Task: estimate the evGW0@PBEsol result for C10H4Cl2N2S (P-1, #2).
Answer: computed minimum direct band gap 3.554 eV

Q: What does PBEsol+DMFT give for W2CoAl3 (R-3m)?
A: The computed energy gap is 0.00 eV.

Task: estimate the vdW-DF3-opt1 result for Kr (Im-3m, #229).
Answer: structural energy difference ΔE relative to the hcp phase 7.03 meV per atom

Q: What does PET-OMat-S (machine-learned potential) give for MgTaCoAu (P4mm, #99) (remark: without LO-TO splitting)?
A: The highest phonon wavenumber at q = 0 (without LO–TO splitting) is 260 1/cm.

Q: What does PBEsol+DMFT give for La2PdCuO6 (R-3, #148) (+3% biaxial strain in the (0001) plane, other dimensions held)?
A: The largest paramagnetic-state d-shell local moment at long times is 0.838 μB and the largest instantaneous d-shell moment m_inst is 1.121 μB.

Q: What does rev-vdW-DF2 give for NbSiSe (P4/nmm)?
A: The formation enthalpy is -0.68 eV per atom.

Q: What does GGA-PBEsol give for Hf3Ga2 (P4/mbm, #127) (+3% biaxial strain in the (001) plane)?
A: The mean atomic volume is 18.8 A^3/atom.

Task: estimate the PBEsol+U result for CaNiF6 (R-3, #148) (+3.6% biaxial strain in the (11-20) plane).
Answer: energy difference ΔE with respect to the unstrained lattice 5.481 meV per atom and average in-plane stress (tensile positive) 1.809 GPa

Q: What does HSE give for Co2Cu3 (R-3m, #166)?
A: The magnetization M is 0.80 μ_B/atom.

Task: estimate the PBEsol+DMFT result for Fe5Si (P-3m1, #164) (-1% biaxial strain in the (0001) plane).
Answer: largest paramagnetic-state d-shell local moment at long times 2.187 μB and largest instantaneous d-shell moment m_inst 2.517 μB

Task: estimate the optB88-vdW result for FeGa2 (P4/mmm, #123) (remark: not the ground state; doubtful).
Answer: formation enthalpy -0.11 eV per atom

Q: What does PET-OMat-S (machine-learned potential) give for InGa6As3Sb4 (R3m)?
A: The lowest zone-center optical phonon frequency (negative if imaginary) is 24.77 1/cm.

Task: estimate the rVV10 result for Rn (P6_3/mmc, #194).
Answer: elastic stiffness constant C13 3.48 GPa, elastic stiffness constant C33 13.37 GPa, elastic stiffness constant C44 2.81 GPa and Poisson's ratio νH in the Hill approximation 0.291

Task: estimate the r²SCAN result for Sc3In3Sb2Te4 (P-1, #2).
Answer: formation enthalpy -0.80 eV per atom

Task: estimate the HSE result for SrMg2P2O8 (R3m, #160).
Answer: formation enthalpy -2.65 eV per atom

Task: estimate the GGA-PBEsol result for BaLa2Ir (R-3m, #166) (on the lattice of BaLa2Co).
Answer: density of states N(E) averaged over approximately EF ± 0.2 eV 0.960 states/eV per atom, average band velocity magnitude at EF 3.136 10⁵ m/s, VRH shear modulus G 10.22 GPa, polycrystalline Young's modulus (Hill) 27.26 GPa, elastic stiffness constant C11 54.46 GPa and elastic stiffness constant C12 18.23 GPa

Q: What does DFT-LDA give for ordered Hg0.2Mg0.8S (I-4, #82)?
A: The computed energy gap is 2.13 eV.

Task: estimate the optB88-vdW result for UPtGa5 (P4/mmm, #123) (remark: not the ground state; doubtful).
Answer: largest on-site spin moment 0.883 μB
Experiment gives it an ordered moment of 0.25 μB (tetragonal, for U).

Q: What does r²SCAN give for Ta3Mn8Mg (P3m1, #156)?
A: The density of states N(E) averaged over approximately EF ± 0.4 eV is 0.856 states/eV per atom, the spin polarization around the Fermi energy is 24.04 % and the largest on-site spin moment is 1.961 μB.

Task: estimate the OFR2 result for PbSe (I4/mmm, #139).
Answer: strong-absorption onset (α = 10 μm⁻¹) 1.529 eV, reflectivity R(λ = 589 nm) 48.72 %, real part of the complex refractive index at 589 nm 5.189, Im(ñ) at 589 nm 1.474, real part of the complex refractive index at 193 nm 1.245 and Im(ñ) at 193 nm 1.128
When PbSe (Fm-3m) is measured, the refractive index is 4.6 (at 3000 nm).

Q: What does vdW-DF-cx give for TeAsBr (P2_1/m, #11)?
A: The formation enthalpy is -0.45 eV per atom.

Q: What does rev-vdW-DF2+SOC give for Co2Pd2GeSi (P4mm, #99)?
A: The density of states N(E) averaged over approximately EF ± 0.2 eV is 1.208 states/eV per atom, the largest on-site spin moment is 0.753 μB and the max. abs. orbital moment on a single atom is 0.121 μB.

Task: estimate the GGA-PBEsol result for PbGeO4 (Cmmm, #65).
Answer: lowest zone-center optical phonon frequency (negative if imaginary) 48.57 1/cm

Task: estimate the GGA-PBEsol result for CdPb3SSe3 (Immm, #71) (Imm2 order with 42% unlike pairs).
Answer: formation enthalpy -0.50 eV per atom

Task: estimate the r²SCAN result for Y2Au2ZnHg2 (P-1, #2).
Answer: mean atomic volume 21.6 A^3/atom

Q: What does PBEsol+SOC give for UFe4Si4 (I4/m) (+1.2% biaxial strain in the (001) plane) (remark: not the ground state)?
A: The magnetization M is 0.18 μ_B/atom.

Q: What does MACE-MPA-0+D3(BJ) (machine-learned potential) give for Hf2PtS2Se4 (Cm, #8) (-2% uniaxial strain along [001])?
A: The mean atomic volume is 22.2 A^3/atom.

Task: estimate the WC result for Hf4Ru3Co (Pmmm, #47).
Answer: magnetization M 0.08 μ_B/atom

Task: estimate the PBEsol+SOC result for PtNi4 (I4/mmm, #139) (spins ferromagnetic).
Answer: magnetization M 0.53 μ_B/atom

Q: What does GW (G0W0 from PBEsol) give for C8H6Se2 (P2_1/c, #14)?
A: The computed minimum direct band gap is 4.082 eV.

Task: estimate the r2SCAN-L result for Sc2SnSb (Cmcm, #63).
Answer: density of states N(E) averaged over approximately EF ± 0.2 eV 0.400 states/eV per atom

Task: estimate the DFT-LDA result for AsIn2AlO6 (R3, #146) (remark: doubtful: it includes the strain energy of another functional's geometry).
Answer: formation enthalpy -2.07 eV per atom